DFT results

TiCuAl in Cmcm
functional: r²SCAN
remark: metallic, and in good metals electrons carry most of the heat
ratio of bulk to shear moduli (K/G): 1.99
longitudinal wave velocity: 6.50 km s⁻¹
transverse sound velocity: 3.56 km s⁻¹
vm: 3.97 km s⁻¹
Debye temperature: 487 K
minimum lattice thermal conductivity κ_min: 1.3 W m-1 K-1

AgGaSnTe₄ in No. 82
functional: r2SCAN+rVV10
ratio of bulk to shear moduli (K/G): 1.98
longitudinal wave velocity: 2.96 km s⁻¹
transverse sound velocity: 1.62 km s⁻¹
vm: 1.81 km s⁻¹
Debye temperature: 168 K
minimum lattice thermal conductivity κ_min: 0.34 W m-1 K-1

SrPd₂Pt₃ in No. 191
functional: r²SCAN
remark: metallic, and in good metals electrons carry most of the heat
ratio of bulk to shear moduli (K/G): 2.24
longitudinal wave velocity: 4.36 km s⁻¹
transverse sound velocity: 2.31 km s⁻¹
vm: 2.58 km s⁻¹
Debye temperature: 290 K
minimum lattice thermal conductivity κ_min: 0.71 W m-1 K-1

ZnAl2 in P-3m1
functional: r²SCAN
remark: metallic, and in good metals electrons carry most of the heat
ratio of bulk to shear moduli (K/G): 3.03
longitudinal wave velocity: 5.54 km s⁻¹
transverse sound velocity: 2.65 km s⁻¹
vm: 2.98 km s⁻¹
Debye temperature: 356 K
minimum lattice thermal conductivity κ_min: 0.97 W m-1 K-1

Sm₄N₂S₃ in No. 12
functional: r²SCAN
ratio of bulk to shear moduli (K/G): 1.86
longitudinal wave velocity: 4.82 km s⁻¹
transverse sound velocity: 2.70 km s⁻¹
vm: 3.00 km s⁻¹
Debye temperature: 315 K
minimum lattice thermal conductivity κ_min: 0.71 W m-1 K-1

MgMnRhCu in No. 119
functional: r²SCAN
remark: metallic, and in good metals electrons carry most of the heat
ratio of bulk to shear moduli (K/G): 2.46
longitudinal wave velocity: 5.12 km s⁻¹
transverse sound velocity: 2.63 km s⁻¹
vm: 2.94 km s⁻¹
Debye temperature: 363 K
minimum lattice thermal conductivity κ_min: 0.99 W m-1 K-1

Na₃MoO₃N in No. 31
functional: r²SCAN
ratio of bulk to shear moduli (K/G): 2.70
longitudinal wave velocity: 4.75 km s⁻¹
transverse sound velocity: 2.36 km s⁻¹
vm: 2.65 km s⁻¹
Debye temperature: 316 K
minimum lattice thermal conductivity κ_min: 0.84 W m-1 K-1

La₄CuTe₃ in No. 65
functional: r2SCAN+rVV10
remark: metallic, and in good metals electrons carry most of the heat
ratio of bulk to shear moduli (K/G): 2.24
longitudinal wave velocity: 3.77 km s⁻¹
transverse sound velocity: 2.00 km s⁻¹
vm: 2.23 km s⁻¹
Debye temperature: 208 K
minimum lattice thermal conductivity κ_min: 0.42 W m-1 K-1

C₁₄H₂₄CuN₂O₁₀S₄ in No. 2
functional: r2SCAN+rVV10
ratio of bulk to shear moduli (K/G): 3.00
longitudinal wave velocity: 3.70 km s⁻¹
transverse sound velocity: 1.78 km s⁻¹
vm: 2.00 km s⁻¹
Debye temperature: 280 K
minimum lattice thermal conductivity κ_min: 0.89 W m-1 K-1

PrZr₂F₁₁ in No. 72
functional: r²SCAN
ratio of bulk to shear moduli (K/G): 1.86
longitudinal wave velocity: 6.10 km s⁻¹
transverse sound velocity: 3.41 km s⁻¹
vm: 3.80 km s⁻¹
Debye temperature: 453 K
minimum lattice thermal conductivity κ_min: 1.2 W m-1 K-1

Zr₂IrGa₃ in No. 194
functional: r²SCAN
remark: metallic, and in good metals electrons carry most of the heat
ratio of bulk to shear moduli (K/G): 1.84
longitudinal wave velocity: 5.25 km s⁻¹
transverse sound velocity: 2.95 km s⁻¹
vm: 3.28 km s⁻¹
Debye temperature: 382 K
minimum lattice thermal conductivity κ_min: 0.95 W m-1 K-1

C₈H₆N₆O₅ in No. 2
functional: r2SCAN+rVV10
ratio of bulk to shear moduli (K/G): 2.91
longitudinal wave velocity: 3.39 km s⁻¹
transverse sound velocity: 1.65 km s⁻¹
vm: 1.85 km s⁻¹
Debye temperature: 256 K
minimum lattice thermal conductivity κ_min: 0.80 W m-1 K-1

ScCo2Ge2 in I4/mmm
functional: r²SCAN
remark: metallic, and in good metals electrons carry most of the heat
ratio of bulk to shear moduli (K/G): 1.59
longitudinal wave velocity: 5.62 km s⁻¹
transverse sound velocity: 3.29 km s⁻¹
vm: 3.65 km s⁻¹
Debye temperature: 444 K
minimum lattice thermal conductivity κ_min: 1.1 W m-1 K-1

Cs₃MgH₅ in No. 140
functional: r²SCAN
ratio of bulk to shear moduli (K/G): 1.44
longitudinal wave velocity: 2.71 km s⁻¹
transverse sound velocity: 1.63 km s⁻¹
vm: 1.80 km s⁻¹
Debye temperature: 185 K
minimum lattice thermal conductivity κ_min: 0.39 W m-1 K-1

trizinc diarsenate in No. 14
functional: r²SCAN
ratio of bulk to shear moduli (K/G): 2.87
longitudinal wave velocity: 5.52 km s⁻¹
transverse sound velocity: 2.69 km s⁻¹
vm: 3.03 km s⁻¹
Debye temperature: 391 K
minimum lattice thermal conductivity κ_min: 1.1 W m-1 K-1

Sc₃ZrRu₂ in No. 123
functional: r²SCAN
remark: metallic, and in good metals electrons carry most of the heat
ratio of bulk to shear moduli (K/G): 2.22
longitudinal wave velocity: 5.16 km s⁻¹
transverse sound velocity: 2.74 km s⁻¹
vm: 3.06 km s⁻¹
Debye temperature: 342 K
minimum lattice thermal conductivity κ_min: 0.83 W m-1 K-1

Ca₂Co₂Sn₂C in No. 12
functional: r²SCAN
remark: metallic, and in good metals electrons carry most of the heat
ratio of bulk to shear moduli (K/G): 2.00
longitudinal wave velocity: 4.67 km s⁻¹
transverse sound velocity: 2.56 km s⁻¹
vm: 2.85 km s⁻¹
Debye temperature: 316 K
minimum lattice thermal conductivity κ_min: 0.75 W m-1 K-1

HoMgSn in No. 139
functional: r²SCAN
remark: metallic, and in good metals electrons carry most of the heat
ratio of bulk to shear moduli (K/G): 1.47
longitudinal wave velocity: 4.21 km s⁻¹
transverse sound velocity: 2.51 km s⁻¹
vm: 2.78 km s⁻¹
Debye temperature: 283 K
minimum lattice thermal conductivity κ_min: 0.60 W m-1 K-1

NiSnTeO₆ in No. 163
functional: r2SCAN+U
ratio of bulk to shear moduli (K/G): 1.86
longitudinal wave velocity: 7.09 km s⁻¹
transverse sound velocity: 3.97 km s⁻¹
vm: 4.41 km s⁻¹
Debye temperature: 591 K
minimum lattice thermal conductivity κ_min: 1.7 W m-1 K-1

Ti₃TaN in No. 12
functional: r²SCAN
remark: metallic, and in good metals electrons carry most of the heat
ratio of bulk to shear moduli (K/G): 2.58
longitudinal wave velocity: 5.85 km s⁻¹
transverse sound velocity: 2.96 km s⁻¹
vm: 3.31 km s⁻¹
Debye temperature: 403 K
minimum lattice thermal conductivity κ_min: 1.1 W m-1 K-1

FrAcF₄ in No. 123
functional: r²SCAN
ratio of bulk to shear moduli (K/G): 2.20
longitudinal wave velocity: 3.47 km s⁻¹
transverse sound velocity: 1.85 km s⁻¹
vm: 2.07 km s⁻¹
Debye temperature: 220 K
minimum lattice thermal conductivity κ_min: 0.51 W m-1 K-1

PrIrP in I41md
functional: r²SCAN
remark: metallic, and in good metals electrons carry most of the heat
ratio of bulk to shear moduli (K/G): 2.98
longitudinal wave velocity: 4.58 km s⁻¹
transverse sound velocity: 2.21 km s⁻¹
vm: 2.48 km s⁻¹
Debye temperature: 271 K
minimum lattice thermal conductivity κ_min: 0.67 W m-1 K-1

ytterbium in No. 229
functional: r²SCAN
remark: metallic, and in good metals electrons carry most of the heat
ratio of bulk to shear moduli (K/G): 1.31
longitudinal wave velocity: 2.27 km s⁻¹
transverse sound velocity: 1.40 km s⁻¹
vm: 1.54 km s⁻¹
Debye temperature: 142 K
minimum lattice thermal conductivity κ_min: 0.27 W m-1 K-1
experimental value: Yb (Fm-3m): longitudinal speed of sound 1.8 km/s, transverse speed of sound 1.12 km/s; Yb (phase not stated): Debye temperature 118 K (low-temperature value)

TaNi3Se4 in P-43m
functional: r²SCAN
ratio of bulk to shear moduli (K/G): 2.37
longitudinal wave velocity: 3.23 km s⁻¹
transverse sound velocity: 1.68 km s⁻¹
vm: 1.88 km s⁻¹
Debye temperature: 203 K
minimum lattice thermal conductivity κ_min: 0.48 W m-1 K-1

YRh₂Ga₂ in No. 139
functional: r²SCAN
remark: metallic, and in good metals electrons carry most of the heat
ratio of bulk to shear moduli (K/G): 2.80
longitudinal wave velocity: 4.84 km s⁻¹
transverse sound velocity: 2.38 km s⁻¹
vm: 2.67 km s⁻¹
Debye temperature: 306 K
minimum lattice thermal conductivity κ_min: 0.79 W m-1 K-1

Ba₂SrCaSe₄ in No. 10
functional: r2SCAN+rVV10
ratio of bulk to shear moduli (K/G): 1.65
longitudinal wave velocity: 4.16 km s⁻¹
transverse sound velocity: 2.41 km s⁻¹
vm: 2.68 km s⁻¹
Debye temperature: 251 K
minimum lattice thermal conductivity κ_min: 0.50 W m-1 K-1

indium(II) telluride in No. 166
functional: r2SCAN+rVV10
ratio of bulk to shear moduli (K/G): 1.73
longitudinal wave velocity: 2.69 km s⁻¹
transverse sound velocity: 1.54 km s⁻¹
vm: 1.71 km s⁻¹
Debye temperature: 154 K
minimum lattice thermal conductivity κ_min: 0.30 W m-1 K-1
experimental value: InTe (I4/mcm): Debye temperature 169 K (single crystal, calorimetric, T^3 term of the specific heat)

AgScSe2 in P-3m1
functional: r²SCAN
ratio of bulk to shear moduli (K/G): 3.12
longitudinal wave velocity: 4.06 km s⁻¹
transverse sound velocity: 1.93 km s⁻¹
vm: 2.17 km s⁻¹
Debye temperature: 231 K
minimum lattice thermal conductivity κ_min: 0.56 W m-1 K-1

La₃AgGa₂ in No. 123
functional: r²SCAN
remark: metallic, and in good metals electrons carry most of the heat
ratio of bulk to shear moduli (K/G): 2.38
longitudinal wave velocity: 3.54 km s⁻¹
transverse sound velocity: 1.84 km s⁻¹
vm: 2.06 km s⁻¹
Debye temperature: 204 K
minimum lattice thermal conductivity κ_min: 0.44 W m-1 K-1

BaSrAuZn in No. 38
functional: r²SCAN
remark: metallic, and in good metals electrons carry most of the heat
ratio of bulk to shear moduli (K/G): 2.70
longitudinal wave velocity: 2.62 km s⁻¹
transverse sound velocity: 1.31 km s⁻¹
vm: 1.47 km s⁻¹
Debye temperature: 137 K
minimum lattice thermal conductivity κ_min: 0.29 W m-1 K-1

K₃RuO₃ in No. 63
functional: r²SCAN
ratio of bulk to shear moduli (K/G): 2.06
longitudinal wave velocity: 4.25 km s⁻¹
transverse sound velocity: 2.30 km s⁻¹
vm: 2.57 km s⁻¹
Debye temperature: 283 K
minimum lattice thermal conductivity κ_min: 0.67 W m-1 K-1

Ti₂Pt₂InBi in No. 122
functional: r²SCAN
ratio of bulk to shear moduli (K/G): 2.72
longitudinal wave velocity: 4.29 km s⁻¹
transverse sound velocity: 2.13 km s⁻¹
vm: 2.39 km s⁻¹
Debye temperature: 260 K
minimum lattice thermal conductivity κ_min: 0.63 W m-1 K-1